With r²SCAN, we obtain for lead metaantimonate (P-31m) (-1.5% biaxial strain in the (0001) plane) a directional harmonic mean hole mass ⟨1/m_h*⟩⁻¹ of 0.655 m0, an energy relative to the unstrained structure of 6.162 meV per atom and a direction-averaged in-plane stress σ_ip (positive for tension) of -4.424 GPa.
With DFT-LDA, we obtain for a sheet of ZrSnS2Se2 (+1% biaxial strain in its plane) (remark: doubtful) a vacuum work function of 6.4 eV.
With HSE06+D3, we obtain for C5N4 (R3c) (+4.5% shear strain between [1-100] and [11-20]) a theoretical smallest direct gap of 7.606 eV, an energy relative to the unstrained structure of 0.753 meV per atom and a shear stress σ_s of 0.317 GPa.
With TM, we obtain for In3Ga4Sb3As4 (R3m) (remark: doubtful: it includes the strain energy of another functional's geometry) a formation energy of -0.1 eV/atom.
With G0W0+BSE, we obtain for C7H10Se5 (P1) a binding energy of the first direct exciton of 1.470 eV.
Calculations on triniobium aluminide (P4/mmm) (+4.5% shear strain between [110] and [001]) with PET-OMat-S (machine-learned potential) yield an energy relative to the unstrained structure of 5.850 meV per atom and a shear stress σ_s of 2.459 GPa.
Calculations on V5RuGe2 (P-4m2) with HSE yield a theoretical electronic band gap of 0.0 eV.
With PET-MAD-S 1.6 (machine-learned potential), we obtain for Ta5W4Mo (P4/mmm) (-3% uniaxial strain along [110]) a V/N of 17 Å3/atom.
Calculations on LuBiH2O2S2 (Pm) with MACE-MPA-0 (machine-learned potential) yield a wavenumber of the lowest-lying optical phonon at the Brillouin zone centre (negative if imaginary) of 53.55 cm^-1.
Calculations on BiSbP2Te6 (Cm) (-3% biaxial strain in the (100) plane) with HSE06+D3(BJ) yield a theoretical smallest direct gap of 0.573 eV.
With GGA-PBEsol, we obtain for Mg5Pd3 (Cmmm) a density of electronic states g(E) within roughly 0.2 eV on either side of the Fermi level of 0.370 states/eV per atom.
With HSE, we obtain for TaNiGe (Pnma) a theoretical electronic band gap of 0.0 eV.
Calculations on Cu2Bi2ZrO4Se2 (I4/mmm) with r2SCAN+rVV10 yield a directional harmonic mean hole mass ⟨1/m_h*⟩⁻¹ of 0.664 m0.
Calculations on NiAs-type niobium monosulfide (P6_3/mmc) (+3% uniaxial strain along [1-100]) with PET-MAD-S 1.6 (machine-learned potential) yield a V/N of 16 Å3/atom. When unstrained NbS (P63/mmc) is measured, the volume is 15.42 Å³/atom (diffraction).
With WC, we obtain for RuCu3Al8 (C222) a theoretical electronic band gap of 0.0 eV.
Calculations on Si3C2Ge (Cm) (+0.75% biaxial strain in the (001) plane) with r²SCAN yield a density of electronic states g(E) within roughly 0.4 eV on either side of the Fermi level of 0.126 states/eV per atom.
With GGA-PBEsol, we obtain for TiMo4Co (C2/m) a density of electronic states g(E) within roughly 0.2 eV on either side of the Fermi level of 0.957 states/eV per atom, a spin polarization around the Fermi energy of 5.28 % and a largest on-site spin moment of 1.239 Bohr magnetons.
With HSE, we obtain for CsRbAg2SSe (Amm2) a formation energy of -0.8 eV/atom.
With r²SCAN, we obtain for CrRhGa (P3m1) a polycrystalline transverse sound velocity of 2.708 km s⁻¹ and an elastic-constant Debye temperature T_D of 374.8 K.
With SevenNet-0+D3(BJ) (machine-learned potential), we obtain for C6H18B3Cl6N3Ge3 (R3c) (remark: without LO-TO splitting) a top zone-centre optical mode of 3455 cm^-1.
Calculations on InB5AsSb5 (P3m1) with GGA-PBEsol yield a formation energy of 0.4 eV/atom.
With MACE-MPA-0 (machine-learned potential), we obtain for NbRuIr2 (P4/mmm) a compression modulus of 339 GPa.
Calculations on SnGeSe2 (C2/m) with PET-MAD-S 1.6 (machine-learned potential) yield a formation energy of -0.3 eV/atom.
With PET-OMat-S (machine-learned potential), we obtain for Hf5CoZn4 (P4/mmm) a V/N of 18 Å3/atom.
Calculations on FeCoPt4Ni4 (P4mm) with HSE12s yield a V/N of 14 Å3/atom.
Calculations on TaAsP (P2/c) with r²SCAN yield a theoretical electronic band gap of 0.0 eV.
With N12, we obtain for Ca2MnRh3 (R-3m) (remark: doubtful: it includes the strain energy of another functional's geometry) a formation energy of -0.2 eV/atom.
With r²SCAN, we obtain for Ca2Pd6Ga (C2/m) (-2% uniaxial strain along [100]) a lattice parameter a of 9.514 Å, a unit-cell parameter b of 5.694 Å, a c of 6.143 Å, a density ρ of 8.113 g/cm^3, a mean nearest-neighbour (NN) spacing of 2.586 Å and a d_min(Pd–first shell) of 2.454 Å.
Calculations on CoSe2 (C2/m) (at 3 GPa) with r2SCAN+rVV10 yield a V/N of 16 Å3/atom. When CoSe2 (Pa-3) at ambient pressure is measured, the volume is 16.76 Å³/atom (diffraction).
With SevenNet-l3i5 (machine-learned potential), we obtain for Co5AuAgIn5 (Cm) a Voigt–Reuss–Hill shear modulus of 31.04 GPa, a polycrystalline Young's modulus (Hill) of 84.11 GPa, an isotropic Poisson ratio (VRH) of 0.355, a polycrystalline P-wave velocity of 3.979 km s⁻¹, a polycrystalline transverse sound velocity of 1.887 km s⁻¹ and an elastic-constant Debye temperature T_D of 238.4 K.
With MS2, we obtain for PbBiSe2F (P4/nmm) (on the lattice of BaBiSe2F) an electron band mass of 0.17 m0.
Calculations on Sr4SeTe3 (Cmmm) with DSH yield a theoretical electronic band gap of 2.9 eV.